Computed values

compound	symmetry	system	method	remark	magnetic moment per atom [μB per atom]	measured
TiTa₂Mn₃	P4/mmm, #123	-	DFT-HSE06	-	0.0	-
Mn₂AlSi	P4/mmm, #123	-	DFT-PBEsol	-	0.6	-
Mn₂FeSn	F4̄3m, #216	-	optB88-vdW	-	1.8	Mn2FeSn (alloy, P63/mmc): saturation moment per atom = 1.045 μB (5 K, neutron powder diffraction)
MnInAl2	I4/mmm	-	DFT-r2SCAN	-	0.8	-
Fr₂RhF₅	P4/mmm, #123	-3% biaxial strain in the (001) plane, other dimensions held	DFT (LDA)	-	0.0	-
WV₃S₆Te₂	P3m1, #156	-	MS0	-	0.2	-
V₂Co₃	I4/mmm, #139	at 4 GPa	PBEsol+SOC	-	0.4	-
HfNbMn₂	P4/mmm, #123	-	vdW-DF	-	0.1	-
LaNiO₄	P1̄, #2	+2% uniaxial strain along [001]	TASK	-	0.2	-
WFe₃	Pm3̄m, #221	-	HISS	-	2.7	-
NaFe₂BiO₆	R3, #146	-	DFT (LDA)	-	0.7	-
NaTbO₂	I4₁/amd, #141	-	DFT-r2SCAN	-	1.5	-
NaRhF₆	R3̄, #148	-0.8% biaxial strain in the (0001) plane	MS0	-	0.2	-
NbRhCo₄	F4̄3m, #216	-	r2SCAN+rVV10	-	1.2	-
Ni₂Ag₃	R3̄m, #166	on the lattice of Pt2Ag3	HISS	-	0.4	-
Hf3Ru2Fe	P4/mmm	-	DFT-r2SCAN	-	0.0	-
FeTaTeSe₂	Pm, #6	-	HSE12	not the ground state	0.6	-
V₃S₃SeTe₂	Cm, #8	-	DFT-r2SCAN	-	0.3	-
GdNi2B2C	I4/mmm	-	DFT-HSE06	-	1.3	saturation moment per atom = 1.2 μB (single crystal, in a saturating field, 1.5 K, extraction magnetometry)
Ni₅Au	P4/mmm, #123	-	DFT-PBEsol	-	0.5	-
FeGa₂	Pmmm, #47	-	BLYP	-	0.0	-
WVS₃Se	P3m1, #156	-	rVV10	-	0.1	-
MgMnPt₂	Cmmm, #65	-	DFT-HSE06	-	1.2	-
VClBr3	Pmn21	at 1 GPa	r2SCAN+D3(BJ)	-	0.2	-
MnIr₄	I4/m, #87	-	DFT-HSE06	not the ground state	0.7	-
ilmenite-type MnNiO₃	R3̄, #148	-2% biaxial strain in the (0001) plane	vdW-DF-cx	-	0.2	unstrained MnNiO3 (ilmenite, R-3): saturation moment per atom = 0.14 μB (approximate, per formula unit)
WFe₂Ni	P4/mmm, #123	at 5 GPa	SCAN	-	0.5	-
Ba₂ZrFeO₆	Fm3̄m, #225	-	r2SCAN+SOC	-	0.4	-
CuSiSO2	Pmc21	at 2 GPa	rVV10	doubtful: the k-mesh, or the interpolation on it, may be too coarse	0.1	-
MnPd	P4/mmm	-	PBEsol+SOC	-	0.0	-
ZrV2S3Se3	P3m1	-	vdW-DF	-	0.2	-
Ni₇Al	I4/mmm, #139	-0.75% biaxial strain in the (100) plane	DFT-PBEsol	-	0.3	-